Simulation summary

| Formula | Symmetry | System | Method | Remark | Result | lab value |
|---|---|---|---|---|---|---|
| Ge3Si2C | Cm | +4.5% shear strain between [001] and [010] | GFN1-xTB (tight binding) | - | shear stress 1.051 GPa | - |
| Co3Fe | Pm-3m | - | r²SCAN | - | net moment 2.03 μB per atom | - |
| ZrSeTe | No. 187 | at the lattice parameters of MoSeTe | GGA-PBE | - | density of states within about 0.2 eV of the Fermi level 0.755 states/eV per atom | - |
| Ge2N2O | Cmc21 | +1.6% biaxial strain in the (001) plane | GGA-PBEsol | - | energy relative to the unstrained cell 3.960 meV/atom; mean in-plane stress, positive in tension 3.248 GPa | - |
| Cs2PtC2 | No. 164 | - | PET-OMat-S (machine-learned potential) | - | volume 30.1 Å³ per atom | volume 28.71 Å³/atom (diffraction) |
| TaNb4CN4 | Amm2 | at 8 GPa | r²SCAN | - | longest distance from N to its first shell of neighbours 2.254 Å; change in volume -2.331 % | - |
| Sn5SSe5Te4 | P3m1 | - | LDA | - | computed band gap 0.00 eV | - |
| LiPt6Zn | No. 123 | - | PET-OMAD-S (machine-learned potential) | without LO-TO splitting | top optical phonon 372 cm⁻¹ | - |
| germanium nitride (Ge3N4) | No. 220 | - | GGA-PBEsol | - | volume 11.4 Å³ per atom | - |
| Al3B5As8 | Pm | - | r2SCAN+rVV10 | - | density of states within about 0.4 eV of the Fermi level 0.180 states/eV per atom | - |
| Mo3ReS8 | P-6m2 | at 0.5 GPa | LDA | - | density of states within about 0.4 eV of the Fermi level 0.250 states/eV per atom | - |
| lonsdaleite silicon | - | ε_biax = +1% in the (10-10) plane, all other strains zero | spline MEAM (force field) | - | lowest optical phonon at the zone centre (negative if imaginary) 169.2 cm⁻¹ | - |
| NbZn3 | No. 221 | at the lattice parameters of VZn3 | GGA-PBEsol | - | bulk modulus 208 GPa | - |
| Cu2CdSnO4 | P-3m1 | -0.5% biaxial strain in the (10-10) plane | GGA-PBEsol | doubtful | net moment 0.07 μB per atom | - |
| Sn3WS4Se4 | - | ultrathin sheet | LDA | doubtful | work function 5.57 eV | - |
| calcium plumbate (Ca2PbO4) | No. 55 | - | RPBE | - | volume 15.0 Å³ per atom | volume 13.73 Å³/atom (diffraction) |